Compound, Symmetry, Case, Functional, Theoretical band gap [eV], measured
Al3Sc2La, -, "slab cut parallel to the (110) plane, film thickness ~12 Å, plane indexed on the ordered lattice, Ga replacing the outermost Al atoms", HSE06, 0.00, -
Ni3Ir, "P4/mmm, no. 123", "(110) slab, film thickness 9.2 Å", HISS, 0.00, -
PdIr2Cr, "R-3m, no. 166", "(11-20) slab, film thickness 4.0 Å", HSE06, 0.00, -
TaTiSb, "I4/mmm, no. 139", "(100) slab, film thickness 8.0 Å", HSE06, 0.00, -
CaSnO3, R-3, "(10-11) surface, 9.1 Å film", LDA, 2.20, "bulk CaSnO3 (R-3): band gap 4.4 eV (powder, optical absorption)"
Mo2WSTe3Se2, "Cm, no. 8", -, r2SCAN+rVV10, 1.01, -
YScAl2N4, R3m, "(11-20) surface, 4.7 Å film", rev-vdW-DF2, 1.07, -
Co2ZrY, "P4/mmm, no. 123", -, HSE12s, 0.00, -
ScPdAuZn, F-43m, -, HISS+SOC, 0.00, -
Mg2SeTe, "R-3m, no. 166", "(11-20) slab, film thickness 10.0 Å", HSE06, 1.17, -
HfS3, "P21/m, no. 11", -, LDA, 0.90, "optical gap 2.8 eV (ZrSe3 type, optical absorption)"
SnGeSSe3, "Cm, no. 8", "two-dimensional structure, thickness 1 layer", HSE06+D3(BJ), 0.95, -
Ta4NiP, P4/mcc, "(101) surface, 5.7 Å film", HSE06, 0.00, -
NiRhAl4, P4/mmm, -, HSE06, 0.00, -
Sn2Ir2Ba, "I4/mmm, no. 139", "(100) slab, film thickness 8.9 Å", r2SCAN, 0.00, -
IrY2Ge, -, "slab cut parallel to the (010) plane, film thickness ~8 Å, plane indexed on the ordered lattice, Co replacing the outermost Ir atoms", r2SCAN, 0.00, -